tetragonal Ag2 I4 Mg1 (I-42m); PBEsol; harmonic average of the effective mass of holes over crystal directions: 0.578 m₀; GH: 5.78 GPa; Young's modulus E in the Hill approximation: 15.24 GPa; C11: 18.89 GPa; C12: 10.76 GPa; C13: 12.28 GPa
monoclinic Co3 Ge8 Ni5 (Pm), Ge-site In (site 2 of 8), substituted fraction x = 1/16; r²SCAN; N(E) within ~0.4 eV of EF: 0.368 states/eV per atom
rhombohedral Al4 Pt1 Ru1 (R-3m); PBEsol; N(E) within ~0.4 eV of EF: 0.449 states/eV per atom
hexagonal Au1 N2 Ti3 (P63/mmc), neutral Au vacancy, 48 atoms per supercell; PBEsol; N(E) within ~0.4 eV of EF: 0.593 states/eV per atom
tetragonal Bi2 Cs2 Mg1 Sr1 (P-4m2), neutral Cs on the Sr site, 24 atoms per supercell; PBEsol; total spin moment per cell: 1 μ_B; largest on-site spin moment: 0.132 μ_B
orthorhombic zinc metavanadate (Amm2), neutral O vacancy (2-fold site), 36 atoms per supercell; HSE06; theoretical largest Eg near the Fermi energy: 1.639 eV; theoretical gap between the highest occupied and lowest unoccupied levels: 0.534 eV; total spin moment per cell: 2 μ_B; largest on-site spin moment: 0.940 μ_B [experiment: undoped ZnV2O6 (C2/m): band gap 2.09 eV (powder, diffuse reflectance)]
trigonal Pt5 Se8 Te2 (P-3m1); TM; N(E) within ~0.4 eV of EF: 0.303 states/eV per atom
hexagonal scandium monotelluride (P63/mmc), Sc-site Na, substituted fraction x = 1/16; r2SCAN+rVV10; N(E) within ~0.4 eV of EF: 0.587 states/eV per atom
rock-salt neptunium monoantimonide (001) surface, 12.2 Å thick; PBEsol; workfunction: 4.26 eV
FeCo5 (P4/mmm); r²SCAN; lattice parameter a: 2.478 Å; length of lattice vector c: 10.73 Å; ρ_calc: 8.836 g/cc; ⟨dNN⟩: 2.464 Å; minimum nearest-neighbour distance: 2.457 Å
tetragonal Ni5 Sc4 Zn1 (110) surface (P4/mmm), 8.8 Å thick; PBEsol; surface energy: 1.39 J/m²
Hf3Ti2In (Cmmm), (010) surface, 6.6 Å film; HSE06; N(E) within ~0.2 eV of EF: 1.528 states/eV per atom
RhGeTe (Pbca), P substituting for Te, 1 in 8; MVS; theoretical largest Eg near the Fermi energy: 0.321 eV; theoretical gap between the highest occupied and lowest unoccupied levels: 0.000 eV
BaAg2SiSe2Te2 (C2), (100) surface, 3.7 Å film; vdW-DF-cx; ionisation energy: 5.16 eV
MoSi2-type Ti2Pd, Ti-site Ru, substituted fraction x = 1/18; GAM; N(E) within ~0.4 eV of EF: 0.912 states/eV per atom
monoclinic Co1 Ir1 Rh1 Ru2 (C2/c); PET-OMat-S (machine-learned potential); transverse sound velocity vt of the polycrystalline aggregate: 3.441 km s⁻¹; elastic Debye temperature θD: 478.5 K